* HgZn2In2O6 (R3m): HSE06 hybrid DFT calculated minimum direct band gap 1.292 eV
* InGaAl2N4 (P-42m), at 10 GPa: SOGGA11-X calculated minimum direct band gap 5.417 eV
* ordered Mg0.5Zn0.5S0.25Se0.75 (P3m1): GLLB-SC calculated minimum direct band gap 2.940 eV
* magnesium sulfate (MgSO4) (F-43m): HSE06 hybrid DFT calculated minimum direct band gap 7.108 eV
* potassium sulfate (K2SO4) (I4/mmm): GGA-PBEsol (remark: doubtful: the gap is so narrow that the bands may be crossed or inverted) calculated minimum direct band gap 1.216 eV
* AlN (F-43m), -2% uniaxial strain along [110]: HSE06 hybrid DFT calculated minimum direct band gap 5.585 eV, ΔE vs. the undeformed cell 4.648 meV atom⁻¹, stress along the uniaxial loading direction (positive for tension) -7.186 GPa; vs experiment: AlN (F-43m): smallest direct gap 5.93 eV (film, spectroscopic ellipsometry)
* Na3LiH4Se4 (P1): HSE06 hybrid DFT calculated minimum direct band gap 3.727 eV
* potassium aurate (KAuO2) (Cmcm), -0.75% (001) biaxial strain: HSE06 hybrid DFT calculated minimum direct band gap 3.719 eV
* LiAs3O8 (C2/m): r2SCAN+rVV10 calculated minimum direct band gap 1.946 eV
* ordered Mg0.5Zn0.5S0.25Te0.75 (Pmm2), +2% strain applied along the [100] axis: HSEsol calculated minimum direct band gap 2.045 eV
* Mg2ZnO3 (I4/mmm), +2.4% strain applied along the [110] axis: PBE0 calculated minimum direct band gap 5.768 eV
* Li3SbTe4 (I-42m): HSE06 hybrid DFT calculated minimum direct band gap 1.639 eV
* Ba3SiSe5 (I4/mcm): mBEEF calculated minimum direct band gap 2.406 eV; vs experiment: Ba3SiSe5 (orthorhombic, Pnma): band gap 2.58 eV
* MgO (P42/mnm): SOGGA calculated minimum direct band gap 3.313 eV; vs experiment: MgO (Fm-3m): band gap 7.8 eV (direct)
* Fr2NbOF5 (I4mm), -1.5% uniaxial strain along [100]: HSE06 hybrid DFT calculated minimum direct band gap 6.287 eV
* Cs3F2Cl (P-3m1): HISS calculated minimum direct band gap 6.940 eV